Calculations on SiSn (space group P63mc) (at 2 GPa) with LDA yield an average volume per atom of 25.5 Å³/atom.
Calculations on orthorhombic Mg2MnO4 (space group Pbam, no. 55) with PBE+U yield a maximum atom-resolved spin moment of 3.150 μB.
Experimentally, Sr2RuO4 (I4/mmm) has a volume of 13.60 Å³/atom (diffraction). With PBEsol, we obtain for Sr2RuO4 (space group Fmmm) (remark: doubtful: it relaxed to a cell whose proportions differ from the given one's by over 8%) an average volume per atom of 13.3 Å³/atom.
With r²SCAN, we obtain for trigonal ordered Cd0.5Zn0.5Te (space group P3m1, no. 156) (remark: doubtful: it includes the strain energy of another functional's geometry) a formation enthalpy of -0.54 eV/atom.
Calculations on BaTiO3 (space group Amm2) with PBEsol yield a maximum first-shell bond length around barium of 2.918 angstrom.
Calculations on orthorhombic ordered Hf0.5Ti0.5OsAs (space group Amm2, no. 38) with RPBE (remark: doubtful: the average over energy may be far from the value at the Fermi level itself, and can even change the other way) yield a DOS within ~0.4 eV of EF of 0.555 states/eV per atom.
With r²SCAN, we obtain for a sheet of MoTe2 a work function Φ of 4.69 eV.
Calculations on trigonal BaAg2Se2 (space group P-3m1, no. 164) with r²SCAN yield a computed lowest direct band-gap energy E_dir of 1.006 eV.
Calculations on monoclinic Sn2Si4C5Ge (space group Pm, no. 6) (-1% axial strain in the [100] direction) with PET-OMat-S (machine-learned potential) yield an average volume per atom of 13.8 Å³/atom.
Calculations on tetragonal ordered Sn0.5Ge0.5Te (space group P4/nmm, no. 129) with r²SCAN (remark: doubtful) yield a DOS within ~0.2 eV of EF of 0.395 states/eV per atom.
Calculations on hexagonal LaGa2 (space group P6/mmm, no. 191) (at the lattice parameters of LaCu2) with PBEsol yield a DOS within ~0.2 eV of EF of 0.592 states/eV per atom and a Fermi velocity averaged over the Fermi surface of 4.385 10⁵ m/s.
With PET-OMat-S (machine-learned potential), we obtain for tetragonal TiWAgCu (space group P4mm, no. 99) (remark: without LO-TO splitting) a highest optical phonon frequency at Γ of 234 1/cm.
With LDA, we obtain for monoclinic Ge3N2P2 (space group P21/m, no. 11) an average volume per atom of 16.1 Å³/atom.
With HSE06@PBE, we obtain for monoclinic ordered MoS0.25Se0.25Te1.5 (space group Pm, no. 6) (uniaxial ε_[010] = +1.5%, ε⊥ = 0) a computed VBM–CBM gap of 1.07 eV.
Calculations on orthorhombic FeCo3 (space group Cmmm, no. 65) ((001) plane strained biaxially by +2.4%, remaining dimensions unchanged) with revTPSS yield a DOS within ~0.2 eV of EF of 0.895 states/eV per atom, a Fermi velocity averaged over the Fermi surface of 3.289 10⁵ m/s, a spin polarisation in the vicinity of the Fermi level of -66.85 % and a maximum atom-resolved spin moment of 2.580 μB.
When unstrained LuH2 (Fm-3m) is measured, the volume is 10.62 Å³/atom (diffraction). With PBEsol+D3(BJ), we obtain for fluorite-type LuH2 (space group Fm-3m) (-3% biaxial strain in the (001) plane) an average volume per atom of 9.5 Å³/atom.
Calculations on In5GaAl2N8 (space group Cm) (-3.6% biaxial strain in the (001) plane) with LAK yield a harmonic average of the effective mass of holes over crystal directions of 0.486 mₑ.
With PBEsol, we obtain for monoclinic ordered Si0.5Ge2.5N4 (space group Pm, no. 6) (+1.2% biaxial strain parallel to (001)) an average in-plane normal stress (+ tensile, − compressive) of 4.169 GPa.
With SevenNet-0 (machine-learned potential), we obtain for Ca2TiMnO6 (space group Fm-3m) (on the lattice of Sr2TiMnO6) a Hill shear modulus of 74.64 GPa, an aggregate Young's modulus Y (VRH) of 188.0 GPa, a single-crystal elastic constant C11 of 225.7 GPa, a single-crystal elastic constant C12 of 82.23 GPa, a single-crystal elastic constant C44 of 76.63 GPa and an isotropic Poisson ratio (VRH) of 0.259.
In experiments on Cu (Fm-3m), the volume is 11.81 Å³/atom (diffraction). With LDA, we obtain for hcp Cu (space group P63/mmc, no. 194) an average volume per atom of 11.0 Å³/atom.
With PBEsol, we obtain for orthorhombic PtAgCu (space group Imm2, no. 44) (pressurized to 3 GPa) an average volume per atom of 14.2 Å³/atom.
Experimentally, unstrained W0.5Mo0.5S2 (alloy, P63/mmc) has a smallest direct gap of 1.92 eV (80 K, reflectance). With PBE+D3(BJ), we obtain for hexagonal ordered W0.5Mo0.5S2 (space group P-6m2, no. 187) (+1% axial strain in the [1-100] direction) a computed lowest direct band-gap energy E_dir of 1.500 eV.
With MACE-MPA-0 (machine-learned potential), we obtain for cubic SiCu3 (space group Pm-3m, no. 221) (remark: without LO-TO splitting) a highest optical phonon frequency at Γ of 259 1/cm.
Calculations on B3 AlP (-1% biaxial strain parallel to (110)) with PBEsol yield a lowest Γ-point phonon frequency excluding acoustic modes (imaginary reported as negative) of 440.2 1/cm.